Relaxed structures from a DFT study of Ba on Ge's site in GeSe2 (I-42d)

They can include metastable forms and reference structures, such as a clean host or a free molecule. Learned potentials proposed many of the starting structures, and made any amorphous part.

A periodic cell (BaGe31Se64, charge +3, atomic moments summing to 0.6 μB), relaxed in r2SCAN+rVV10:
96
Lattice="0 -11.5864 -9.6418 -11.5864 0 -9.6418 11.5864 0 -9.6418" pbc="T T T"
Ge -0.143 -8.887 -26.4
Se -1.675 -10.163 -25.149
Ge 2.77 -8.702 -24.06
Se -4.449 -10.101 -22.835
Se 1.355 -10.092 -22.768
Se -1.496 -7.218 -22.791
Ge -2.989 -11.568 -21.662
Ge -2.922 -5.745 -21.598
Ge 2.804 -5.72 -21.621
Se -7.423 -10.243 -20.474
Se 4.32 -10.255 -20.443
Se -1.545 -10.165 -20.419
Se -4.343 -7.238 -20.44
Se 1.385 -7.149 -20.393
Se -1.482 -4.272 -20.413
Se 8.23 -9.923 -20.091
Ge -5.859 -5.857 -19.271
Ge -0.036 -5.691 -19.177
Se 4.429 -7.296 -18.239
Se -4.46 -10.17 -18.084
Se 1.373 -10.159 -18.089
Se -7.334 -7.293 -18.108
Se -4.435 -4.394 -18.064
Se 1.443 -4.165 -18.112
Se -0.831 -0.721 -18.082
Se 7.299 -10.642 -18.015
Se -1.465 -7.164 -17.983
Se -10.6 -10.765 -17.855
Ge 5.927 -8.581 -16.984
Ge -5.932 -8.751 -16.892
Ge -0.024 -8.684 -16.872
Ge 0.105 -2.661 -16.87
Ge -5.891 -3.016 -16.833
Ge 5.757 -2.907 -16.84
Se 4.503 -10.083 -15.861
Se -1.479 -4.122 -15.909
Se -7.493 -10.149 -15.752
Se 7.345 -7.167 -15.765
Se -1.479 -10.16 -15.689
Se -10.278 -7.35 -15.728
Se -4.476 -7.305 -15.692
Se 1.479 -7.239 -15.725
Se -4.444 -1.474 -15.724
Se -7.328 -4.476 -15.647
Se 4.359 -4.398 -15.646
Se 1.511 -1.435 -15.443
Ge 3.042 -8.634 -14.64
Ge -3.052 -8.805 -14.548
Ge -2.886 -2.814 -14.533
Ge 2.907 -3.003 -14.406
Ge 8.621 -2.863 -14.407
Ge 8.589 -8.611 -14.329
Se 1.734 -10.371 -13.689
Se -4.722 -10.197 -13.59
Se -7.053 -1.522 -13.512
Se -4.266 -4.386 -13.425
Se 4.428 -7.315 -13.259
Se -7.402 -7.17 -13.272
Se 1.443 -4.469 -13.264
Se -1.569 -7.478 -13.207
Se 7.215 -4.368 -13.239
Se 4.266 -1.479 -13.211
Se -1.517 -1.417 -13.219
Se -10.184 -4.085 -13.073
Ge -8.514 -0.203 -12.249
Ge 2.941 -5.872 -12.112
Ge -2.896 -5.793 -12.117
Ge 7.941 -0.133 -12.1
Ge 2.792 -0.047 -12.031
Ba -0.187 -10.067 -11.153
Se -10.108 -1.491 -11.155
Se -4.542 -7.065 -11.01
Se -1.435 -4.415 -10.874
Se 6.858 -1.799 -10.871
Se -4.457 -1.452 -10.885
Se 1.516 -7.27 -10.786
Se 4.293 -4.417 -10.849
Se -7.36 -4.222 -10.825
Se 1.358 -1.48 -10.822
Ge -5.849 -5.62 -9.69
Ge -0.038 -5.871 -9.642
Ge 5.516 -0.317 -9.628
Ge -5.888 -0.038 -9.636
Ge -0.087 -0.039 -9.612
Se -1.428 -7.549 -8.647
Se 1.355 -4.452 -8.378
Se -4.366 -4.31 -8.424
Se -7.297 -1.48 -8.394
Se -1.523 -1.518 -8.434
Se 4.127 -1.582 -8.258
Ge -0.08 -2.946 -7.223
Se -4.398 -1.453 -6
Se 1.368 -1.5 -6.04
Se -1.466 -4.314 -5.872
Ge 2.905 -2.899 -4.877
Se -1.748 -1.26 -3.375

A periodic cell (BaGe31Se64), relaxed in r2SCAN+rVV10:
96
Lattice="0 -11.5864 -9.6418 -11.5864 0 -9.6418 11.5864 0 -9.6418" pbc="T T T"
Se 0.959 -10.849 -27.471
Ge -0.089 -8.933 -26.4
Se -1.64 -10.114 -25.095
Ge 2.881 -8.739 -24.139
Se 1.489 -10.126 -22.822
Se -4.355 -10.032 -22.78
Se -1.431 -7.138 -22.806
Ge -2.884 -11.522 -21.654
Ge 2.975 -11.563 -21.637
Se -7.291 -10.207 -20.656
Se -1.35 -4.186 -20.465
Se -1.416 -10.109 -20.436
Se 4.399 -10.103 -20.434
Se 1.469 -7.152 -20.444
Se -4.248 -7.129 -20.436
Ge 0.087 -5.63 -19.25
Ge 0.047 -11.548 -19.243
Ge 5.837 -11.55 -19.216
Ge -5.708 -5.728 -19.22
Se -4.412 -10.18 -18.144
Se -7.19 -7.226 -18.129
Se 4.399 -7.192 -18.121
Se -1.359 -7.105 -18.065
Se 1.52 -4.131 -18.099
Se 1.484 -10.084 -18.049
Se -4.261 -4.302 -18.016
Se -0.879 -0.775 -18.049
Se 7.267 -10.132 -17.912
Ge -5.817 -8.723 -16.925
Ge 0.052 -8.595 -16.879
Ge 5.89 -8.544 -16.871
Ge -5.712 -2.84 -16.845
Ge 0.139 -2.637 -16.849
Se -7.404 -10.16 -15.874
Se -10.198 -7.388 -15.773
Se -7.162 -4.372 -15.771
Se -1.316 -4.16 -15.756
Se -1.402 -10.089 -15.749
Se 4.466 -9.949 -15.681
Se -4.357 -7.291 -15.734
Se 1.476 -7.11 -15.685
Se 7.319 -7.081 -15.668
Se 4.39 -4.365 -15.67
Se -4.2 -1.407 -15.691
Se 1.608 -1.395 -15.467
Ge 2.981 -8.537 -14.552
Ge -8.633 -2.979 -14.55
Ge -2.965 -8.784 -14.528
Ge -2.801 -2.852 -14.453
Ge 3.015 -2.915 -14.406
Ge 8.63 -8.523 -14.328
Se 1.747 -10.408 -13.809
Se -4.546 -10.318 -13.711
Se -7.059 -1.584 -13.485
Se -10.108 -4.428 -13.4
Se -7.244 -7.284 -13.343
Se -1.471 -7.325 -13.336
Se -4.236 -4.376 -13.321
Se 4.428 -7.222 -13.197
Se 1.556 -4.339 -13.197
Se 7.253 -4.302 -13.234
Se 4.417 -1.451 -13.18
Se -1.421 -1.42 -13.162
Ge -8.557 -0.251 -12.255
Ge 8.355 -0.073 -12.209
Ge -2.871 -5.869 -12.08
Ge -8.681 -5.819 -12.135
Ge 3.103 -5.653 -12.033
Ge 8.753 -5.638 -11.977
Ba 0.372 -9.759 -11.134
Se -10.221 -1.26 -11.133
Se -7.238 -4.345 -10.982
Se -4.355 -7.277 -10.894
Se -1.427 -4.432 -10.851
Se 7.038 -1.541 -10.868
Se -4.362 -1.405 -10.89
Se 4.495 -4.227 -10.791
Se 1.516 -1.4 -10.781
Se -2.503 -10.113 -10.746
Se 1.744 -7.022 -10.647
Ge -5.8 -5.77 -9.762
Ge -5.877 -0.01 -9.711
Ge -0.001 -5.811 -9.575
Se -1.351 -7.55 -8.644
Se -7.3 -1.515 -8.55
Se -4.368 -4.341 -8.542
Se -1.422 -1.439 -8.463
Se 1.408 -4.377 -8.365
Se 4.396 -1.37 -8.313
Ge -5.825 -2.927 -7.329
Ge -0.039 -2.903 -7.22
Se -1.499 -4.366 -6.08
Se -4.386 -1.489 -6.138
Se 1.454 -1.515 -6.045
Ge -2.935 -2.897 -4.893
Se -1.576 -1.43 -3.64

A periodic cell (BaGe15Se32), relaxed in r2SCAN+rVV10 with forces of up to 0.11 eV/Å left:
48
Lattice="-11.5864 0 0 0 -11.5864 0 -5.7932 -5.7932 9.6418" pbc="T T T"
Se -1.274 -2.418 0.667
Se -4.278 -4.373 0.922
Ba -1.73 -11.119 1.121
Se -7.256 -1.464 1.065
Se -7.263 -7.173 1.182
Se -10.02 -4.784 1.218
Se -4.626 -9.991 1.308
Se -1.332 -7.429 1.253
Se -9.702 -10.113 1.435
Ge -5.705 -2.919 2.14
Ge -11.61 -3.359 2.277
Ge -11.335 -8.604 2.535
Ge -5.911 -8.469 2.586
Se -10.274 -13.268 3.293
Se -4.181 -13.138 3.366
Se -7.157 -4.346 3.363
Se -4.26 -7.117 3.629
Se -13.03 -4.669 3.709
Se -7.123 -10.043 3.833
Se -9.908 -7.206 3.762
Se -12.76 -9.852 4.043
Ge -8.698 -2.945 4.515
Ge -2.845 -3.05 4.661
Ge -14.589 -8.562 5.02
Ge -8.617 -8.701 5.096
Se -7.29 -12.962 5.54
Se -10.136 -4.404 5.673
Se -13.032 -13.101 5.827
Se -4.379 -10.256 5.947
Se -4.444 -4.245 5.941
Se -10.092 -10.175 6.202
Se -7.214 -7.194 6.243
Se -13.401 -7.24 6.591
Ge -8.662 -11.857 7.098
Ge -14.486 -11.733 7.109
Ge -8.608 -5.45 7.139
Ge -14.684 -5.409 7.49
Se -7.257 -15.491 8.06
Se -15.915 -13.252 8.247
Se -12.879 -15.677 8.273
Se -7.217 -10.475 8.316
Se -13.047 -10.317 8.329
Se -10.084 -13.267 8.385
Se -9.957 -6.898 8.545
Ge -17.292 -11.833 9.537
Ge -11.521 -11.716 9.497
Se -16.016 -6.008 9.454
Ge -11.695 -17.256 9.582

A periodic cell (BaGe15Se32), relaxed in r2SCAN+rVV10 with forces of up to 0.16 eV/Å left:
48
Lattice="-11.5864 0 0 0 -11.5864 0 -5.7932 -5.7932 9.6418" pbc="T T T"
Ge -5.739 -11.565 0.277
Ge -5.794 -5.813 0.288
Se -10.755 -10.775 0.903
Se -0.936 -0.819 0.886
Se -1.515 -7.292 1.108
Se -10.127 -4.275 1.067
Se -4.355 -10.098 1.533
Se -7.255 -7.272 1.464
Se -4.334 -4.367 1.473
Se -7.158 -1.424 1.522
Ge -11.436 -2.59 2.134
Ge -11.807 -8.991 2.171
Ge -5.871 -8.745 2.726
Ge -5.7 -2.845 2.693
Se -10.13 -7.695 3.152
Se -13.03 -3.929 3.2
Se -9.992 -12.935 3.523
Se -13.169 -10.222 3.629
Se -4.345 -12.893 3.888
Se -7.234 -10.296 3.926
Se -4.422 -7.259 3.922
Se -7.16 -4.308 3.88
Ge -14.178 -14.182 4.774
Ge -8.996 -8.995 4.765
Ge -14.344 -8.645 4.945
Ge -8.864 -2.936 4.854
Se -12.616 -7.17 5.611
Se -10.568 -4.378 5.612
Se -7.94 -7.125 5.74
Se -3.654 -4.373 5.888
Se -7.488 -13.06 6.123
Se -12.776 -12.94 6.19
Se -10.408 -10.208 6.193
Se -4.158 -10.124 6.194
Ge -13.823 -5.875 7.213
Ge -9.296 -5.656 7.188
Ge -14.341 -11.59 7.393
Ge -8.864 -11.596 7.367
Ba -5.781 -5.892 7.396
Se -7.278 -10.151 8.427
Se -8.095 -15.794 8.46
Se -15.911 -13.047 8.459
Se -14.962 -7.361 8.495
Se -12.732 -15.848 8.561
Se -10.321 -7.288 8.574
Se -10.162 -13.041 8.7
Se -12.995 -10.158 8.71
Ge -5.813 -11.597 9.627

A periodic cell (BaGe15Se32, charge +2), relaxed in r2SCAN+rVV10 with forces of up to 0.11 eV/Å left:
48
Lattice="-11.5864 0 0 0 -11.5864 0 -5.7932 -5.7932 9.6418" pbc="T T T"
Se -1.63 -3.249 0.799
Se -4.452 -9.955 1.067
Se -7.354 -7.331 1.139
Se -4.516 -4.494 1.121
Se -7.2 -1.365 1.121
Se -1.325 -7.073 1.232
Se -9.723 -4.626 1.188
Se -10.353 -10.065 1.435
Ba -1.602 -11.646 1.458
Ge -5.773 -2.859 2.269
Ge -5.864 -8.6 2.437
Ge -11.395 -3.563 2.422
Ge -11.442 -8.449 2.557
Se -10.272 -13.209 3.31
Se -3.997 -13.172 3.305
Se -7.26 -10.103 3.587
Se -4.351 -7.153 3.565
Se -7.158 -4.158 3.681
Se -10.107 -7.016 3.876
Se -12.874 -9.768 4.011
Se -12.766 -4.736 3.994
Ge -14.218 -3.023 4.697
Ge -8.71 -14.321 4.791
Ge -8.694 -8.636 4.796
Ge -3.147 -8.631 4.955
Se -12.912 -12.976 5.804
Se -4.49 -10.417 5.803
Se -4.327 -4.177 5.824
Se -7.242 -12.872 5.986
Se -7.129 -7.362 5.986
Se -10.125 -10.017 6.115
Se -9.955 -4.226 6.161
Se -13.475 -7.358 6.508
Ge -14.487 -11.715 7.038
Ge -8.421 -5.738 7.121
Ge -8.678 -11.444 7.257
Ge -14.738 -5.568 7.325
Se -15.88 -13.259 8.208
Se -6.597 -16.206 8.264
Se -13.115 -10.255 8.304
Se -13.077 -15.834 8.4
Se -6.657 -10.026 8.368
Se -9.984 -12.966 8.475
Se -9.883 -7.067 8.508
Se -16.67 -6.468 8.465
Ge -11.734 -11.71 9.546
Ge -11.588 -5.718 9.515
Ge -17.018 -11.802 9.634

A periodic cell (BaGe31Se64, charge +2), relaxed in r2SCAN+rVV10:
96
Lattice="0 -11.5864 -9.6418 -11.5864 0 -9.6418 11.5864 0 -9.6418" pbc="T T T"
Se -1.248 -9.811 -24.881
Se 1.529 -10.182 -22.932
Se -4.376 -10.048 -22.802
Se -1.525 -7.024 -22.732
Ge -2.921 -11.563 -21.689
Se 1.546 -7.414 -20.701
Se 4.458 -10.202 -20.572
Se -1.417 -10.168 -20.501
Se -0.958 -4.246 -20.525
Se -7.44 -10.119 -20.442
Se -4.282 -7.137 -20.317
Ge -5.904 -11.574 -19.356
Ge 0.323 -6.026 -19.293
Se -1.651 -3.306 -18.444
Se -4.409 -10.153 -18.19
Se 7.238 -10.001 -18.165
Se 1.481 -10.166 -18.111
Se 4.384 -7.266 -18.083
Se -1.328 -7.208 -18.108
Se -7.334 -7.365 -18.036
Se 1.804 -4.683 -18.046
Se -10.341 -10.234 -17.852
Se -4.519 -4.489 -17.949
Ba -1.599 -0.136 -17.775
Ge -5.774 -8.728 -16.876
Ge 0.049 -8.745 -16.884
Ge -11.392 -8.559 -16.769
Ge 5.844 -8.604 -16.814
Ge 0.148 -3.591 -16.803
Ge -5.802 -2.865 -16.819
Se 1.298 -1.697 -15.91
Se -1.465 -10.179 -15.76
Se 4.459 -10.109 -15.654
Se -4.265 -7.291 -15.714
Se 1.489 -7.278 -15.705
Se 4.356 -4.349 -15.666
Se -4.14 -1.54 -15.701
Se -7.14 -10.179 -15.618
Se 7.274 -7.128 -15.649
Se -10.017 -7.118 -15.508
Se -7.219 -4.241 -15.532
Se -1.378 -4.673 -15.311
Ge 8.573 -2.96 -14.604
Ge -2.866 -8.753 -14.485
Ge -8.606 -8.708 -14.48
Ge 3.006 -8.641 -14.499
Ge 2.845 -2.944 -14.495
Ge -2.79 -3.009 -14.368
Ge 8.617 -8.52 -14.285
Se 1.441 -10.034 -13.461
Se 4.307 -1.472 -13.369
Se -7.121 -7.288 -13.289
Se 4.381 -7.177 -13.255
Se -1.443 -1.415 -13.252
Se -4.235 -10.245 -13.228
Se -10.136 -4.421 -13.25
Se -4.294 -4.422 -13.223
Se 1.434 -4.364 -13.242
Se 7.138 -4.213 -13.156
Se -1.431 -7.452 -13.116
Se -7.47 -1.451 -13.035
Ge -8.592 -5.861 -12.134
Ge 2.935 -0.041 -12.073
Ge 2.653 -11.469 -12.042
Ge -2.849 -5.878 -12.018
Ge 2.874 -5.809 -12.038
Ge 8.564 -5.624 -11.94
Se -0.792 -10.603 -11.05
Se -7.242 -4.404 -10.864
Se -4.427 -1.414 -10.92
Se -10.876 -0.875 -10.923
Se -4.317 -7.281 -10.823
Se 1.466 -7.271 -10.82
Se -1.429 -4.41 -10.837
Se 4.305 -4.361 -10.825
Se 1.509 -1.469 -10.839
Se 7.551 -1.376 -10.665
Ge -5.77 -5.826 -9.665
Ge 0.032 -0.032 -9.667
Ge 5.871 -0.003 -9.66
Ge 5.614 -5.854 -9.567
Ge -0.002 -5.847 -9.609
Se -4.386 -4.322 -8.486
Se -1.442 -1.466 -8.493
Se -7.34 -1.44 -8.507
Se -1.404 -7.279 -8.358
Se 1.431 -4.382 -8.416
Se 4.413 -1.388 -8.414
Ge -5.881 -2.892 -7.33
Ge -0.044 -2.935 -7.266
Se -1.529 -4.402 -6.122
Se -4.414 -1.462 -6.138
Se 1.398 -1.474 -6.061
Ge 2.803 -2.855 -4.768
Se -1.45 -1.661 -3.788
Ge -2.674 -0.077 -2.541

A periodic cell (BaGe15Se32, charge +4), relaxed in r2SCAN+rVV10:
48
Lattice="-11.5864 0 0 0 -11.5864 0 -5.7932 -5.7932 9.6418" pbc="T T T"
Ge -5.743 -5.806 0.011
Ge -5.791 -11.395 0.117
Se -1.346 -7.568 1.083
Se -10.248 -4.305 1.09
Se -4.468 -4.134 1.087
Se -1.82 -1.477 1.104
Se -7.31 -7.098 1.212
Se -4.37 -10.059 1.444
Se -7.341 -1.073 1.463
Se -9.555 -9.754 1.607
Ge -11.696 -2.825 2.333
Ge -5.929 -8.582 2.395
Ge -5.964 -2.85 2.373
Ge -11.449 -8.596 2.58
Se -13.245 -4.329 3.311
Se -7.944 -9.958 3.358
Se -7.383 -4.34 3.523
Se -10.255 -13.038 3.615
Se -12.902 -10.208 3.566
Se -4.565 -13.072 3.713
Se -4.496 -7.277 3.762
Se -10.497 -6.934 3.969
Ge -2.862 -8.782 4.649
Ge -3.017 -2.945 4.695
Ge -8.661 -14.412 4.788
Ge -9.043 -8.458 5.036
Se -7.292 -12.745 5.787
Se -13.092 -13.165 5.882
Se -4.283 -10.194 5.937
Se -12.893 -7.354 5.945
Se -7.381 -7.024 5.923
Se -4.262 -4.494 6.077
Se -10.325 -9.989 6.278
Se -9.899 -4.12 6.364
Ge -14.52 -11.789 7.158
Ge -8.842 -11.641 7.168
Ge -14.002 -5.373 7.184
Ge -8.637 -5.748 7.547
Se -13.872 -7.479 8.202
Se -16.041 -13.153 8.342
Se -13.025 -10.366 8.296
Ba -5.418 -7.961 8.268
Se -10.33 -7.137 8.44
Se -12.732 -15.513 8.458
Se -10.147 -13.107 8.484
Se -7.5 -10.338 8.631
Se -7.058 -16.891 9.427
Ge -5.839 -11.723 9.612

A periodic cell (BaGe15Se32, charge -1, atomic moments summing to 0.7 μB), relaxed in r2SCAN+rVV10:
48
Lattice="-11.5864 0 0 0 -11.5864 0 -5.7932 -5.7932 9.6418" pbc="T T T"
Ge -5.836 -11.57 0.009
Ge -5.745 -5.803 0.044
Se -1.773 -1.642 1.092
Se -7.244 -7.266 1.17
Se -1.234 -7.297 1.247
Se -10.234 -4.316 1.224
Se -4.351 -4.234 1.169
Se -4.436 -10.165 1.291
Se -7.257 -1.392 1.28
Se -9.576 -9.781 1.367
Ge -11.876 -2.869 2.27
Ge -11.198 -8.626 2.424
Ge -5.814 -2.876 2.44
Ge -5.828 -8.657 2.468
Se -10.301 -13.002 3.353
Se -12.824 -10.158 3.39
Se -4.218 -7.237 3.477
Se -13.118 -4.391 3.637
Se -7.329 -4.299 3.552
Se -4.437 -13.064 3.799
Se -9.985 -7.109 3.811
Se -7.06 -10.037 3.942
Ge -14.266 -8.711 4.551
Ge -8.856 -2.8 4.629
Ge -2.934 -2.964 4.857
Ge -8.601 -8.584 5.008
Se -12.744 -7.257 5.606
Se -10.36 -4.232 5.734
Se -7.385 -12.927 5.787
Se -13.028 -13.095 6.02
Se -4.148 -10.023 5.966
Se -4.266 -4.589 6.031
Se -10.121 -10.022 6.151
Se -7.302 -6.976 6.207
Ge -14.247 -6.114 7.005
Ge -14.389 -11.582 7.22
Ge -8.73 -11.62 7.22
Ge -8.895 -5.429 7.178
Se -15.308 -7.859 8.14
Se -15.927 -12.999 8.309
Se -10.218 -7.088 8.316
Se -13.145 -16.076 8.353
Se -7.836 -15.398 8.359
Se -7.225 -10.199 8.37
Se -12.972 -10.162 8.467
Se -10.065 -13.064 8.551
Ba -5.591 -5.631 9.186
Ge -17.342 -11.588 9.602

A periodic cell (BaGe15Se32, charge +1, atomic moments summing to 0.6 μB), relaxed in r2SCAN+rVV10 with forces of up to 0.10 eV/Å left:
48
Lattice="-11.5864 0 0 0 -11.5864 0 -5.7932 -5.7932 9.6418" pbc="T T T"
Ge -11.506 -5.763 0.136
Ge -5.933 -0.177 0.073
Ge -5.85 -5.743 0.155
Se -1.288 -7.461 1.142
Se -0.748 -0.768 1.139
Se -10.018 -4.25 1.181
Se -10.517 -10.806 1.345
Se -7.233 -7.334 1.283
Se -4.397 -10.463 1.427
Se -4.389 -4.353 1.387
Se -7.357 -1.536 1.375
Ge -11.336 -2.615 2.304
Ge -11.607 -8.989 2.514
Ge -5.783 -8.758 2.496
Ge -5.822 -2.889 2.583
Se -13.019 -3.989 3.168
Se -10.054 -7.506 3.473
Se -4.352 -7.294 3.644
Se -13.211 -10.254 3.673
Se -7.194 -10.223 3.734
Se -9.967 -13.005 3.805
Se -4.452 -12.938 3.78
Se -7.154 -4.404 3.829
Ge -14.319 -14.298 4.674
Ge -8.646 -8.775 4.913
Ge -14.471 -8.686 4.901
Ge -8.788 -3.092 4.934
Se -10.416 -4.673 5.581
Se -3.858 -4.585 5.557
Se -12.774 -7.354 5.833
Se -12.901 -13.057 6.099
Se -10.091 -10.234 6.111
Se -4.294 -10.157 6.144
Se -7.356 -13.237 6.242
Se -7.396 -7.229 6.247
Ge -14.185 -5.964 7.112
Ge -14.334 -11.537 7.24
Ge -9.198 -5.943 7.204
Ge -8.707 -11.645 7.427
Ba -5.673 -15.677 8.069
Se -15.87 -7.028 8.153
Se -12.924 -15.991 8.428
Se -7.191 -10.183 8.539
Se -12.986 -10.083 8.506
Se -10.41 -7.503 8.495
Se -10.212 -13.009 8.628
Se -15.69 -12.913 8.645
Se -8.664 -15.831 8.713

A periodic cell (BaGe31Se64, charge +1, atomic moments summing to 0.6 μB), relaxed in r2SCAN+rVV10:
96
Lattice="0 -11.5864 -9.6418 -11.5864 0 -9.6418 11.5864 0 -9.6418" pbc="T T T"
Se 0.967 -10.83 -27.446
Ge -0.108 -8.928 -26.376
Se -1.686 -10.124 -25.109
Ge 2.835 -8.734 -24.107
Se 1.426 -10.128 -22.814
Se -4.399 -10.037 -22.789
Se -1.469 -7.154 -22.781
Ge -2.933 -11.529 -21.657
Ge 2.866 -5.816 -21.737
Se -7.327 -10.2 -20.607
Se 4.355 -10.168 -20.449
Se -1.47 -10.126 -20.425
Se 1.434 -7.172 -20.423
Se -4.295 -7.149 -20.436
Se -1.401 -4.2 -20.438
Se 8.668 -9.979 -20.299
Ge -5.772 -5.757 -19.235
Ge 0.045 -5.652 -19.241
Se 4.406 -7.246 -18.196
Se -4.453 -10.168 -18.134
Se 1.429 -10.125 -18.066
Se -7.258 -7.232 -18.129
Se -1.403 -7.124 -18.056
Se 1.487 -4.127 -18.127
Se -4.332 -4.305 -18.044
Se -0.89 -0.748 -17.99
Se 7.229 -10.381 -17.905
Ge -5.881 -8.726 -16.932
Ge 0.012 -8.629 -16.891
Ge 5.921 -8.549 -16.947
Ge 0.125 -2.653 -16.855
Ge -5.785 -2.907 -16.817
Se -7.467 -10.154 -15.864
Se -1.455 -10.115 -15.752
Se 4.48 -9.985 -15.779
Se -1.391 -4.142 -15.817
Se -10.25 -7.374 -15.721
Se -4.418 -7.29 -15.742
Se 1.47 -7.155 -15.724
Se 7.33 -7.101 -15.724
Se -7.219 -4.412 -15.702
Se 4.389 -4.378 -15.68
Se -4.305 -1.438 -15.682
Se 1.572 -1.428 -15.45
Ge -3.033 -8.799 -14.563
Ge 3.006 -8.56 -14.598
Ge -8.685 -2.98 -14.506
Ge -2.838 -2.841 -14.473
Ge 2.983 -2.966 -14.409
Ge 8.606 -8.536 -14.319
Se 1.743 -10.357 -13.739
Se -4.659 -10.289 -13.721
Se -7.109 -1.573 -13.462
Se -10.157 -4.44 -13.363
Se -4.242 -4.396 -13.356
Se -1.534 -7.436 -13.266
Se -7.286 -7.315 -13.271
Se 4.438 -7.241 -13.241
Se 1.513 -4.399 -13.228
Se 7.229 -4.309 -13.234
Se 4.359 -1.47 -13.192
Se -1.468 -1.416 -13.18
Ge -8.586 -0.228 -12.214
Ge 8.155 -0.071 -12.184
Ge -2.887 -5.86 -12.085
Ge 3.033 -5.755 -12.063
Ge 8.712 -5.652 -11.958
Ge 2.892 -0.017 -12.022
Ba 0.085 -9.926 -11.089
Se -10.247 -1.287 -11.123
Se -4.466 -7.184 -10.926
Se -1.431 -4.448 -10.858
Se -7.328 -4.285 -10.949
Se 6.984 -1.634 -10.851
Se -4.403 -1.417 -10.891
Se 4.39 -4.302 -10.81
Se 1.455 -1.441 -10.797
Se 1.639 -7.158 -10.725
Ge -5.854 -5.678 -9.752
Ge -5.9 -0.014 -9.699
Ge -0.007 -5.852 -9.602
Ge 5.675 -0.121 -9.6
Ge -0.016 0 -9.614
Se -1.374 -7.551 -8.621
Se -4.38 -4.322 -8.515
Se -7.319 -1.5 -8.511
Se -1.469 -1.493 -8.478
Se 1.387 -4.423 -8.366
Se 4.275 -1.46 -8.27
Ge -5.836 -2.905 -7.303
Ge -0.058 -2.925 -7.228
Se -4.404 -1.461 -6.104
Se -1.503 -4.328 -5.992
Se 1.41 -1.527 -6.029
Ge -2.961 -2.856 -4.843
Se -1.656 -1.353 -3.512

A periodic cell (BaGe15Se32, charge +1, atomic moments summing to 0.6 μB), relaxed in r2SCAN+rVV10 with forces of up to 0.13 eV/Å left:
48
Lattice="-11.5864 0 0 0 -11.5864 0 -5.7932 -5.7932 9.6418" pbc="T T T"
Ge -0.051 -5.827 0.031
Ge -5.725 -11.419 0.126
Ge -5.749 -5.862 0.13
Se -10.421 -10.575 1.032
Se -10.245 -4.168 1.049
Se -1.488 -7.338 1.145
Se -4.408 -4.206 1.172
Se -1.256 -1.1 1.271
Se -4.281 -10.046 1.381
Se -7.24 -7.243 1.355
Se -7.255 -1.121 1.467
Ge -11.67 -8.986 2.166
Ge -11.678 -2.764 2.389
Ge -5.862 -2.817 2.436
Ge -5.822 -8.695 2.57
Se -10.059 -13.022 3.515
Se -13.174 -10.301 3.484
Se -4.379 -12.987 3.637
Se -7.354 -10.149 3.646
Se -10.475 -7.456 3.55
Se -13.069 -4.309 3.55
Se -7.194 -4.295 3.692
Se -4.394 -7.207 3.779
Ge -2.826 -8.726 4.695
Ge -2.904 -2.852 4.741
Ge -8.736 -14.457 4.821
Ge -8.891 -8.749 4.778
Se -7.61 -7.035 5.758
Se -12.787 -7.326 5.922
Se -10.291 -4.231 5.92
Se -13.064 -13.046 6.023
Se -7.314 -13.015 6.054
Se -10.267 -10.125 6.129
Se -4.245 -10.053 6.087
Se -4.219 -4.371 6.106
Ge -8.807 -11.621 7.228
Ge -8.83 -5.547 7.239
Ge -13.953 -5.279 7.178
Ge -14.51 -11.657 7.286
Se -13.908 -7.421 8.106
Ba -5.573 -7.459 8.184
Se -7.109 -16.176 8.348
Se -16.026 -13.066 8.424
Se -10.248 -7.084 8.422
Se -12.701 -15.494 8.54
Se -10.122 -13.085 8.537
Se -12.995 -10.297 8.493
Se -7.409 -10.215 8.559

A periodic cell (BaGe15Se32, charge +1, atomic moments summing to 0.6 μB), relaxed in r2SCAN+rVV10:
48
Lattice="-11.5864 0 0 0 -11.5864 0 -5.7932 -5.7932 9.6418" pbc="T T T"
Ba -9.99 -11.409 1.114
Se -7.126 -7.237 1.072
Se -1.867 -6.91 1.055
Se -4.339 -4.35 1.114
Se -7.171 -1.619 1.09
Se -4.349 -10.194 1.166
Se -10.328 -4.415 1.167
Se -1.462 -1.238 1.276
Se -9.948 -8.154 1.553
Ge -5.788 -8.736 2.332
Ge -11.872 -2.976 2.3
Ge -12.109 -8.177 2.437
Ge -5.787 -3.019 2.423
Se -7.397 -10.079 3.51
Se -13.034 -10.031 3.469
Se -7.299 -4.485 3.501
Se -4.386 -13.128 3.614
Se -4.374 -7.282 3.556
Se -13.162 -4.44 3.643
Se -10.344 -13.313 3.729
Se -10.042 -7.025 3.691
Ge -2.963 -8.706 4.818
Ge -8.709 -3.088 4.79
Ge -8.619 -8.618 4.933
Ge -2.981 -2.99 4.865
Se -13.019 -7.243 5.847
Se -7.306 -13.159 5.946
Se -4.376 -10.266 5.857
Se -10.162 -10.139 5.878
Se -13.102 -13.082 6.001
Se -10.007 -4.64 6.062
Se -4.376 -4.429 6.114
Se -7.084 -7.339 6.168
Ge -8.737 -11.633 7.069
Ge -14.554 -11.645 7.175
Ge -14.552 -6.019 7.208
Ge -8.497 -5.895 7.445
Se -16.233 -13.036 8.157
Se -7.372 -10.098 8.242
Se -10.218 -13.047 8.256
Se -15.913 -7.484 8.264
Se -10.181 -7.304 8.365
Se -13.229 -16.065 8.537
Se -13.213 -10.166 8.452
Se -7.164 -16.386 8.995
Ge -11.565 -11.527 9.483
Ge -5.961 -11.52 9.467
Ge -11.578 -5.844 9.589
